Simulation summary

Calculations on Al₃Fe₄Si (P4/mmm) with PBEsol+DMFT yield a largest persistent d-electron local moment in the paramagnet of 0.530 μ_B and a maximum short-time (τ = 0) d-shell moment of 1.695 μ_B.
Calculations on VLiRb₂O₄ (Cmc2₁) with DD-RSH-CAM yield a calculated largest E_g near the Fermi energy of 8.312 eV and a calculated energy gap between occupied and unoccupied states of 8.312 eV. In the lab, VLiRb2O4 (Cmc21) shows an optical gap of 3.8 eV (at an unstated temperature, by diffuse reflectance, on a polycrystalline sample).
Calculations on a (100) slab of Al₄RhRu₃ (I4/mmm) (10.5 Å film) with DFT-HSE06 (remark: doubtful) yield a N(E) within ~0.2 eV of E_F of 0.448 states/eV per atom.
Calculations on a (001) slab of Rh₃W (Pmmn) (4.7 Å film) with rev-vdW-DF2 yield a N(E) within ~0.2 eV of E_F of 1.477 states/eV per atom.
With DFT (LDA), we obtain for a neutral F vacancy (6-fold site) in Cs2ZnF5 (P4/mmm) (32-atom cell) a N(E) within ~0.4 eV of E_F of 0.488 states/eV per atom.
With MACE-MPA-0 (machine-learned potential), we obtain for an Oᵢ (q = 0) center in RuTiBa₂O₆ (I4/mmm) (30-atom cell, from the pure elements) a formation enthalpy of 1.85 eV.
Calculations on TiSnAg₂S₄ (Pmn2₁) with r2SCAN+D3(BJ) yield an E_form of -0.72 eV atom⁻¹.
With DFT-PBEsol, we obtain for stishovite (SiO2) (P42/mnm) an ε(0) of 10.6. In the lab, SiO2 (amorphous) shows a static permittivity of 3.78 (298 K).
With DFT-r2SCAN, we obtain for V₂Ta₃Si (Cmmm) a ρ_calc of 11.94 g cm⁻³, an average nearest-neighbor distance of 2.698 Å, a lattice parameter a of 4.293 Å, a b lattice parameter of 13.00 Å, a c of 3.353 Å and an average distance from V to its 8 nearest neighbors of 2.732 Å.
Calculations on a (010) slab of Ni₅Ir (Amm2) (5.1 Å film) with DFT-r2SCAN yield a net spin moment of 0.87 Bohr magnetons per atom.
With TM, we obtain for a Seᵢ (q = 0) center in Ga₂RaSiSe₆ (P1) (30-atom cell, from the pure elements) (remark: doubtful: it includes the strain energy of another functional's geometry) a formation enthalpy of 1.34 eV.
With DFT-r2SCAN, we obtain for Sc6IrCo5 (C2/m) a N(E) within ~0.4 eV of E_F of 0.478 states/eV per atom and a spin polarisation near the Fermi level of -11.95 %.
Calculations on a Cd_Mg center in AlZnMg (P6̄2m) (16.7% Cd) with BLYP yield a N(E) within ~0.4 eV of E_F of 0.349 states/eV per atom.
Calculations on MgAl2Te4 (Ama2) with WC yield an average electron effective mass of 0.19 m0.
With r2SCAN+D3(BJ), we obtain for a Te_I center (site 3 of 6) in MgI₂ (P3m1) (1 in 24) a net spin magnetic moment per cell of 1 μ_B and a maximum site-projected spin moment of 0.497 μ_B.
Calculations on a C_N center (next to 4 In) in AlIn₄N₃P₂ (R3m) (11.1% C) with OFR2 yield a N(E) within ~0.4 eV of E_F of 0.102 states/eV per atom.
Calculations on CoTeMoO₆ (P2₁2₁2) with r2SCAN-L (remark: not the ground state) yield a net spin moment of 0.33 Bohr magnetons per atom.
Calculations on a (101̄0) slab of Zn₃SeTe₂ (P6₃mc) (7.2 Å film) with DFT (LDA) (remark: doubtful: it includes the strain energy of another functional's geometry) yield a surface formation energy of 0.41 J m-2.
With DFT-PBEsol, we obtain for Mn3TeO8 (P2) a N(E) within ~0.4 eV of E_F of 0.311 states/eV per atom, a spin polarisation near the Fermi level of -1.52 % and a maximum site-projected spin moment of 2.688 μ_B.
Calculations on a Te_As center in NiAs-type AlAs (P6₃/mmc) (1 in 18) with DFT-r2SCAN yield a lattice parameter a of 3.770 Å, a c of 5.971 Å, a mean dopant-site bond length (CN = 6) of 2.819 Å and a relative change in volume per atom of 1.713 %.
Calculations on P substituting for O (next to 1 Mg and 2 Mo) in wolframite-type MgMoO4 (P2/c) (12.5% P) with PBEsol+DMFT yield a largest persistent d-electron local moment in the paramagnet of 0.810 μ_B and a maximum short-time (τ = 0) d-shell moment of 1.672 μ_B.
With SCAN+rVV10, we obtain for θ-Al2Cu (I4/mcm) a N(E) within ~0.4 eV of E_F of 0.328 states/eV per atom.
With r2SCAN+rVV10, we obtain for AlCoRuTi (F4̄3m) an E_form of -0.75 eV atom⁻¹.
With DFT-HSE06, we obtain for Nb₄Hf₃C₂N₅ (Cm) a N(E) within ~0.4 eV of E_F of 0.263 states/eV per atom.